DFT results

[MACE-MPA-0 (machine-learned potential)] LiZn2ScO4 (Ama2, #40): bulk modulus = 106 GPa
[rev-vdW-DF2] Ac2SiI2 (P-3m1), +1% biaxial strain in the (0001) plane: hole mass (harmonic mean over directions) = 0.453 m_e, energy relative to the unstrained cell = 1.457 meV/atom, mean in-plane stress, positive in tension = 0.574 GPa
[PET-OMAD-S (machine-learned potential)] V3B4 (Immm), at 2 GPa: volume = 8.3 Å³/atom; vs experiment: V3B4 (Immm) at ambient pressure: volume = 8.62 Å³/atom (295 K, diffraction)
[r2SCAN+rVV10] SiC2O4 (C2/c, #15): density = 2.180 g/cm³, mean distance to the nearest neighbour = 1.336 Å, lattice constant a = 10.59 Å, lattice constant b = 4.857 Å, lattice constant c = 8.584 Å, β of the conventional cell = 126.8 °
[DFT (LDA)] VNiAs (Pnma, #62), +3% uniaxial strain along [100]: density of states within about 0.4 eV of the Fermi level = 0.722 states/eV per atom
[hybrid DFT (HSE06)] USn3 (P4/mmm, #123), +4.5% biaxial strain in the (110) plane: calculated band gap = 0.00 eV; vs experiment: unstrained USn3 (Pm-3m): band gap = 0 eV (a metal, no gap)
[BEEF-vdW] Co4Ag3 (R-3m, #166): density of states within about 0.2 eV of the Fermi level = 0.637 states/eV per atom, spin polarisation near the Fermi level = -55.06 %, largest spin moment on one atom = 1.747 μB
[DFT (r2SCAN)] tetragonal SrHfO3 (I4/mcm), +0.75% uniaxial strain along [110]: energy relative to the unstrained cell = 0.610 meV/atom, uniaxial stress, positive in tension = 2.091 GPa